Computed values

| Crystal | Space group | System | Functional | Average volume per atom [Å³ per atom] | experiment |
|---|---|---|---|---|---|
| BaSrIrO4 | I4mm | -1% biaxial strain in the (001) plane | SevenNet-0 (machine-learned potential) | 14.9 | - |
| zinc-blende GaP | F-43m | - | vdW-DF-cx | 20.8 | volume = 20.24 Å³/atom (diffraction) |
| GaInNAs | No. 156 | under biaxial strain of +2% in the (0001) plane | GGA-PBEsol | 19.3 | - |
| GdPtSn3 | Pm-3m | - | PBE+U | 23.9 | - |
| ordered Sn0.3Ge0.4Si0.3 | No. 8 | under biaxial strain of -3% in the (001) plane | GGA-PBEsol | 24.1 | - |
| strontium titanate | No. 160 | under biaxial strain of +2.25% in the (11-20) plane | rev-vdW-DF2 | 12.6 | unstrained SrTiO3 (Pm-3m): volume = 11.91 Å³/atom (diffraction) |
| aluminum niobate | No. 115 | - | CHGNet 0.3.0+D3(BJ) (machine-learned potential) | 10.0 | - |
| B20 cobalt monogermanide | No. 198 | pressurized to 4 GPa | r2SCAN+rVV10 | 11.7 | - |
| ordered Ta0.5Nb0.5C | No. 187 | - | GGA-PBE | 13.2 | - |
| Be3CdS2Se2 | No. 156 | pressurized to 8 GPa | GGA-PBE | 16.7 | - |
| ordered Ca0.25Sr0.75O2 | No. 148 | - | DFT-LDA | 14.3 | - |
| ordered MoS0.5Se1.5 | No. 164 | - | SevenNet-l3i5+D3(BJ) (machine-learned potential) | 19.4 | - |